Calculated properties

Q: What does SevenNet-l3i5 (machine-learned potential) give for Ti<sub>2</sub>ZrPb<sub>3</sub>O<sub>9</sub> (space group #6)?
A: The lowest ω<sub>opt</sub>(Γ) (< 0 if imaginary) is 41.53 1/cm.

Experiment gives PtNi (P4/mmm) a formation enthalpy of -19 kJ/mol (298 K, calorimetry).
Q: What does LAK give for PtNi (space group #221) (remark: doubtful: it includes the strain energy of another functional's geometry)?
A: The formation energy from the elements is 0.00 eV per atom.

Q: What does GGA-PBEsol give for PtIn2 (space group Fm-3m) (on the lattice of PtSn2)?
A: The lowest ω<sub>opt</sub>(Γ) (< 0 if imaginary) is 124.5 1/cm.

Task: estimate the PBE+D3(BJ) result for Sn<sub>3</sub>S<sub>4</sub>Se<sub>2</sub> (space group #156) (+3.6% equibiaxial strain in (0001)).
Answer: lattice parameter a 3.855 Å, c lattice constant 16.86 Å, volumetric mass density 4.915 g cm⁻³, average nearest-neighbor distance 2.657 Å, d<sub>min</sub>(S–first shell) 2.631 Å and longest S–X distance (X = first-shell neighbor) 2.643 Å

Task: estimate the rSCAN result for a 2D sheet of ordered Hf<sub>0.5</sub>Zr<sub>0.5</sub>Se<sub>2</sub> (+2% equibiaxial in-plane strain).
Answer: E<sub>vac</sub> − E<sub>VBM</sub> 6.04 eV

Task: estimate the GGA-PBEsol result for WMoTe4 (space group P21/m) (+3% uniaxial strain along [100]).
Answer: calculated electronic band gap 0.00 eV

Q: What does r²SCAN give for ordered Mg<sub>0.2</sub>Hg<sub>0.8</sub>S (space group #119)?
A: The C33 is 67.74 GPa, the C44 is 23.73 GPa, the ν<sub>VRH</sub> is 0.377, the polycrystalline P-wave velocity is 3.506 km s⁻¹, the transverse sound velocity v<sub>t</sub> of the polycrystalline aggregate is 1.557 km s⁻¹ and the Debye temperature Θ<sub>D</sub> from the average sound velocity is 178.2 K.

Q: What does PET-OMAD-S (machine-learned potential) give for ordered Sr<sub>5</sub>Ge<sub>1.5</sub>Si<sub>1.5</sub> (space group #22)?
A: The lowest ω<sub>opt</sub>(Γ) (< 0 if imaginary) is 16.64 1/cm.

Task: estimate the r²SCAN+D3(BJ) result for ordered MoS<sub>0.5</sub>Se<sub>1.5</sub> (space group #44) ((010) biaxial strain, ε<sub>∥</sub> = +2%, ε<sub>⊥</sub> = 0).
Answer: directionally averaged hole effective mass (harmonic mean) 0.785 m_e

Task: estimate the r²SCAN result for orthorhombic perovskite rubidium niobate.
Answer: formation energy from the elements -2.75 eV per atom

Measurements on unstrained Sb2Se3 (Pnma) find a band gap of 1.18 eV (298 K).
Q: What does HSE06@PBE give for Sb<sub>2</sub>Se<sub>3</sub> (antimony selenide) (space group #62) (+2.25% equibiaxial strain in (100))?
A: The calculated electronic band gap is 1.28 eV.

Q: What does PET-MAD-S 1.6+D3(BJ) (machine-learned potential) give for Ga<sub>2</sub>InAs<sub>3</sub> (space group #156) (-0.8% equibiaxial strain in (10-10)) (remark: without LO-TO splitting)?
A: The maximum zone-center phonon frequency (no LO-TO splitting) is 262 1/cm.